Simulation summary

With r2SCAN+D4, we obtain for NbF5 (C2/m) a calculated bandgap of 5.54 eV.
With G0W0@r2SCAN, we obtain for Li₂In₂SiS₆ (Cc, #9) (at the r2SCAN geometry) a calculated bandgap of 3.89 eV. In the lab, it shows a band gap of 3.61 eV (powder).
Calculations on 2D layered perovskite cesium antimony iodide with DFT (PBE) yield a calculated bandgap of 1.56 eV. Experimentally, it has a band gap of 2.05 eV (layered perovskite).
With PBE0, we obtain for Na5Al3F14 (P4/mnc) a calculated bandgap of 9.77 eV.
Calculations on rhombohedral SbI3 (R-3) (on the r2SCAN+rVV10 structure) with G0W0@HSE06 yield a calculated bandgap of 3.11 eV. Measurements on SbI3 (R-3) find a band gap of 2.2 eV.
With RPBE, we obtain for colquiriite lithium calcium hexafluoroaluminate a calculated bandgap of 7.65 eV. Measurements on it find a band gap of 12.65 eV (Li2ZrF6 type).
Calculations on Eu₂ZnGe₂OS₆ (P4̄2₁m, #113) (at the r2SCAN geometry) with CAM-B3LYP yield a calculated bandgap of 4.92 eV. When it is measured, the band gap is 2.35 eV (powder, diffuse reflectance).
Calculations on Ag₂MoI₄O₁₄ (C2/c, #15) with PBE0 yield a calculated bandgap of 4.34 eV.
With vdW-DF2, we obtain for beta-SrCN2 (R-3m) a calculated bandgap of 2.78 eV.
With DFT (PBEsol), we obtain for Eu₃In₂P₄ (Pnnm, #58) a calculated bandgap of 0.00 eV. In experiments on it, the band gap is 0.45 eV (orthorhombic, 298 K).
Calculations on Tl2Cu2SnS4 (Ibam) with HSE06 hybrid DFT yield a calculated bandgap of 1.28 eV. In the lab, it shows a band gap of 1.4 eV (powder).
Calculations on CaMg2Bi2 (P-3m1) (on the r2SCAN+rVV10 structure) with DD-r2SCANH with spin-orbit coupling yield a calculated bandgap of 0.83 eV.
Calculations on ZnMn2O4 (I41/amd) with LAK yield a calculated bandgap of 1.40 eV. In experiments on it, the band gap is 1.7 eV (spinel, p-type).
Calculations on rock-salt rubidium chloride with HSE06 hybrid DFT yield a calculated bandgap of 6.17 eV. As measured, it has a band gap of 8.2 eV (NaCl type).
With LC-ωPBE, we obtain for monoclinic TlGaSe2 (C2/c) (on the r2SCAN+rVV10 structure) a calculated bandgap of 5.87 eV. Experiment gives TlGaSe2 (C2/c) a band gap of 1.93 eV (indirect).
With G0W0@PBE, we obtain for cubic CsSnCl3 (Pm-3m) (on the r2SCAN+rVV10 structure) a calculated bandgap of 1.70 eV. Measurements on it find an optical gap of 2.83 eV (at room temperature, by diffuse reflectance, on a powder).
Calculations on B1 calcium selenide (geometry optimized at the r²SCAN+rVV10 level) with HSE06 hybrid DFT yield a calculated bandgap of 2.96 eV. In experiments on it, the band gap is 3.85 eV (NaCl type, single crystal, 2 K, indirect, X conduction band to Gamma valence band).
With CAM-B3LYP, we obtain for bytízite (Cu₃SbSe₃) (at the r2SCAN geometry) a calculated bandgap of 3.82 eV. Measurements on it find an optical gap of 0.95 eV (roughly, from a Tauc plot for an indirect gap, at room temperature, by optical absorption, on a powder).
Calculations on Ba₂V₂Te₂O₁₁ (P2₁/m, #11) (at the r2SCAN geometry) with LC-ωPBE yield a calculated bandgap of 9.88 eV.
With B3LYP, we obtain for 1T-titanium diselenide (P3̄m1, #164) (remark: it relaxed far from the starting structure) a calculated bandgap of 0.72 eV. In the lab, it shows a band gap of 0.08 eV (1T, normal state (1x1x1), 300 K, ARPES).
With PBE+D3, we obtain for tantalum trichloride (C2/m, #12) a calculated bandgap of 0.23 eV.
Calculations on Ba₅In₄Te₄S₇ (Imm2, #44) with r2SCANh yield a calculated bandgap of 2.20 eV. When it is measured, the band gap is 2.13 eV (optical absorption edge).
Calculations on skutterudite EuOs₄Sb₁₂ with HSEsol yield a calculated bandgap of 0.31 eV.
With LAK, we obtain for Ba₂SmInSe₅ (Cmc2₁, #36) (remark: 4f levels left out) a calculated bandgap of 1.80 eV.